crystal; symmetry; system; method; remark; result; experiment
GaZn3Ni3Sb; Amm2; +2.4% biaxial strain parallel to (001); LAK; -; density of states N(E) averaged over approximately EF ± 0.2 eV 0.372 states/eV per atom; -
MoTaN2; P4/mmm; -; PBE; doubtful; "density of states N(E) averaged over approximately EF ± 0.2 eV 0.569 states/eV per atom; average electron speed at the Fermi level 5.926 10⁵ m/s"; -
AlFeLa2O6; I4/m; -3% biaxial strain parallel to (110); PBE; doubtful: the cells may be in different spin or electronic states, so their differences needn't come from the stated change; total magnetic moment per atom 0.10 μB per atom; -
ZnMgTe2; P3m1; -; PBEsol; without LO-TO splitting; ω_max(Γ) 262 cm⁻¹; -
GePbCSn; R3m; -; LDA; -; ΔEf 0.86 eV atom⁻¹; -
Pd5Ni3; Cmm2; -; PET-OMat-S (machine-learned potential); -; bulk modulus 173 GPa; -
Cr5W2N7; P-6m2; -; PET-OMat-S (machine-learned potential); -; bulk modulus 269 GPa; -
ZnCdSSe; P3m1; -; GW (G₀W₀@PBE); -; calculated Eg (direct) 1.686 eV; Cd0.5Zn0.5S0.5Se0.5 (wurtzite, P63mc): band gap 2.45 eV (film, 300 K, optical transmission)
Bi2ZnCdK2; P-6m2; -; PBEsol; -; minimum optical phonon frequency ω_min at the Γ point (imaginary modes negative) -29.33 cm⁻¹; -
VInPb2O6; P4/mmm; -; r2SCAN; -; "density 8.592 g/cc; avg. NN distance rNN 2.104 Å; lattice parameter a 4.044 Å; unit-cell parameter c 7.990 Å; mean Pb-site bond distance (CN = 12) 2.853 Å"; -
In4ZnCdO8; F-43m; -; PBEsol; doubtful; static dielectric constant ε0 11.4; -
AlGaSb2; R3m; under uniaxial strain of -4.5% in the [11-20] direction, other dimensions fixed; PBE0@PBE; -; calculated energy band gap 1.48 eV; -
SnPbO2; -; two-dimensional (2D) nanosheet; LDA; -; CBM effective mass 0.63 m_0; -
GeBiSb3Te7; P3m1; -; rev-vdW-DF2; -; volume 32.0 Å3/atom; -
In6As2PSb3; P31m; -; SevenNet-l3i5 (machine-learned potential); -; "Voigt–Reuss–Hill shear modulus 16.85 GPa; Young's modulus (Voigt–Reuss–Hill average) 44.67 GPa; elastic constant C11 66.29 GPa; elastic constant C12 33.06 GPa; elastic constant C13 28.65 GPa; elastic constant C33 71.05 GPa"; -
Cs2RbTaO8; I-42m; -; PW91; -; calculated Eg (direct) 3.791 eV; -
zirconium germanate (ZrGeO4); I-4m2; +1.5% biaxial strain parallel to (110); LDA; -; "E(ε) − E(0) 3.630 meV per atom; mean in-plane stress σ∥ (positive = tensile) 3.353 GPa"; -
ScInN2; R-3m; -; PBE0; -; calculated energy band gap 3.82 eV; -
Zr2ScKO6; Pmm2; at 6 GPa; vdW-DF2; -; volume 14.4 Å3/atom; -
thallium indium disulfide-III; -; -; MACE-MPA-0 (machine-learned potential); without LO-TO splitting; ω_max(Γ) 285 cm⁻¹; -
palladium silicide (Pd2Si); Pnnm; at 15 GPa; PBEsol; -; volume 12.9 Å3/atom; Pd2Si (P-62m) at ambient pressure: volume 13.94 Å³/atom (diffraction)
NaCsHI; P4mm; -; revPBE; -; CBM effective mass 0.50 m_0; -
Sc2InAl2N5; Immm; +1.5% uniaxial strain along [100]; r2SCAN; -; calculated Eg (direct) 2.141 eV; -
CrPbTe3; -; two-dimensional (2D) nanosheet; PBE; -; E_vac − EF 4.78 eV; -